Calculated properties

* YCuC2 in Amm2: GGA-PBEsol volume 12.2 Å³ per atom
* tellurium in P3_121, external pressure of 2 GPa: r²SCAN shear modulus (Hill average) 20.60 GPa, Young's modulus (Hill average) 51.42 GPa, elastic constant C11 47.44 GPa, elastic constant C12 13.59 GPa, elastic constant C13 32.19 GPa [expt.: Te (A8, P3121) at ambient pressure: shear modulus 16.7 GPa; Te (P3121) at ambient pressure: Young's modulus 41.2 GPa (291 K), C11 32.7 GPa (single crystal, 295 K, sound velocity), C12 8.45 GPa (single crystal); Te (trigonal, P3121) at ambient pressure: C13 24.9 GPa (single crystal, constant electric field)]
* cubic yttrium(III) oxide in Ia-3: r²SCAN lowest optical phonon at the zone centre (negative if imaginary) 110.5 cm⁻¹
* BeCu2SnTe4 in I-4: HISS+SOC volume 27.0 Å³ per atom
* InMn in P6/mmm, +2% uniaxial deformation along [11-20]: SevenNet-0 (machine-learned potential) lowest optical phonon at the zone centre (negative if imaginary) 45.07 cm⁻¹
* O4WYb in Cmmm: r²SCAN elastic Debye temperature 395.6 K
* HfRu3Ti2 in P4/mmm: r²SCAN density of states within about 0.2 eV of the Fermi level 0.217 states/eV per atom
* ordered Sc0.875In0.125N in I4/mmm: GGA-PBEsol volume 11.3 Å³ per atom
* In5Ga in C2/m: r²SCAN bulk modulus 44 GPa
* Ga2In2N2PSb in Pm: PET-OMat-S (machine-learned potential) elastic Debye temperature 317.8 K
* HfNb2Si6 in C222: MS1 volume 14.9 Å³ per atom
* ordered W0.5Mo0.5Ru in P4/mmm: HSE volume 14.4 Å³ per atom